Calculations on a neutral As vacancy (VAs) (site 2 of 2) in In3PAs2 (space group P3m1) (24-atom supercell, elemental reference states) with SevenNet-l3i5 (machine-learned potential) yield a ΔE_f of 2.12 eV.
Calculations on Zn3P2 (space group Ia-3) with PBEsol+D3 (remark: doubtful: it includes the strain energy of another functional's geometry) yield a formation energy from the elements of 0.00 eV atom⁻¹. In the lab, Zn3P2 (P42/nmc) shows a formation enthalpy of -38 kcal/mol (298 K).
Calculations on full-Heusler SnTiRu2(110) (t_film = 4.4 Å) with r²SCAN yield an average nearest-neighbor distance of 2.499 Å, a separation of the film's two opposite outermost atomic planes of 2.808 Å and a smallest interatomic separation of 2.418 Å.
With LDA, we obtain for the (11-20) surface of Pb2SnSe3 (space group P-3m1) (6.4 Å film) (remark: doubtful: it includes the strain energy of another functional's geometry) a surface energy σ of 0.65 J/m².
With HSEsol, we obtain for Zn3CdMg2O6 (space group Cm) (remark: doubtful: it includes the strain energy of another functional's geometry) an enthalpy of mixing ΔH_mix from the R3m end members MgZnO2 and CdZnO2 of -7.771 meV atom⁻¹.
With PBE+D3(BJ), we obtain for MoTiS4 (space group P-6m2) a lattice parameter a of 3.218 Å and a c-axis length of 11.87 Å.
With PW91, we obtain for Na(001) (space group Pm-3n) (t_film = 14.1 Å) a work function of 2.58 eV. Experimentally, Na (phase not stated) has a work function of 2.75 eV (polycrystal or average over low-index faces).
With r2SCAN+rVV10, we obtain for Se substituting for Br in VPBr (space group P63mc) (1 in 8) a near-Fermi-level density of states (DOS, window half-width ≈ 0.4 eV) of 0.419 states/eV per atom, a spin polarization around the Fermi energy of 2.60 %, a total magnetization of the cell of 5.991 μB and a maximum site-projected spin moment of 0.766 μB.
With PBEsol, we obtain for ZnCuPt2(110) (space group Fm-3m) (t_film = 8.5 Å) an average nearest-neighbor distance of 2.581 Å, a separation of the film's two opposite outermost atomic planes of 6.664 Å and a smallest interatomic separation of 2.565 Å.
With PBE, we obtain for the (010) surface of NiVTe4 (space group P21/m) (5.4 Å film) a near-Fermi-level density of states (DOS, window half-width ≈ 0.2 eV) of 0.403 states/eV per atom.
Calculations on ordered Mo0.5W0.5O3 (space group Amm2) with PBE+U yield a shear modulus (VRH average) of 55.16 GPa, an isotropic Young's modulus in the Voigt–Reuss–Hill (VRH) scheme of 143.3 GPa, a VRH Poisson's ratio of 0.299, a polycrystalline longitudinal sound velocity of 5.966 km s⁻¹, a S-wave velocity of the polycrystalline material of 3.197 km s⁻¹ and an elastic Debye temperature θ_D of 436.4 K.
With LDA, we obtain for rhombohedral NbNaO3(11-20) (space group R3c) (t_film = 5.4 Å) a valence band maximum below the vacuum level of 5.93 eV.
With PBEsol, we obtain for AuGaS3 (space group Cc) a mean atomic volume of 20.8 A^3/atom.
With rev-vdW-DF2, we obtain for a sheet of HfSTe (space group P3m1) (1L) a cleaving energy of 0.34 J/m².
Calculations on a neutral Si vacancy (VSi) (next to 4 Ni, 2 Pt and 2 Si) in Ni2Pt2GeSi3 (space group Pm) (32-atom simulation cell) with PW91 yield a near-Fermi-level density of states (DOS, window half-width ≈ 0.4 eV) of 0.270 states/eV per atom.
With LDA, we obtain for ordered Sn0.25Ge0.75(11-20) (space group P3m1) (H-passivated thin film, t = 4.2 Å) a valence band maximum below the vacuum level of 5.36 eV.
With MACE-MPA-0 (machine-learned potential), we obtain for ordered PbS0.5Se0.5 (space group R-3m) a mean atomic volume of 28.7 A^3/atom.
With PBE, we obtain for PtMg2Li(110) (space group Fm-3m) (t_film = 11.3 Å) a work function of 3.82 eV.
Calculations on Cd substituting for In in InS (space group Pnnm) (1 in 16) with r2SCAN+D3(BJ) yield a computed largest energy gap near the Fermi level of 1.018 eV and a computed highest occupied to lowest unoccupied eigenvalue gap of 0.000 eV. In experiments on undoped InS (β, orthorhombic, Pnnm), the band gap is 2.07 eV (indirect).
With PBE, we obtain for hcp Ni (space group P63/mmc) a mean atomic volume of 10.9 A^3/atom. In the lab, Ni (Fm-3m) shows a volume of 10.94 Å³/atom (293 K, diffraction).
Calculations on CoB (space group Pnma) with SevenNet-0 (machine-learned potential) yield a mean atomic volume of 7.7 A^3/atom. As measured, CoB (Pnma) has a volume of 7.86 Å³/atom (diffraction).
With PET-OMat-S (machine-learned potential), we obtain for ordered Ga0.8Al0.2P(010) (space group Imm2) (t_film = 9.7 Å) a surface energy σ of 0.75 J/m².
With r²SCAN, we obtain for a sheet of NiPS3 (space group C2/m) (2-layer slab) (remark: not the ground state) a net magnetization of 0.40 μ_B/atom.
Calculations on Ga2CaAs2(11-20) (space group R-3m) (t_film = 4.0 Å) with PBE yield an average nearest-neighbor distance of 2.536 Å, a separation of the film's two opposite outermost atomic planes of 2.247 Å and a smallest interatomic separation of 2.440 Å.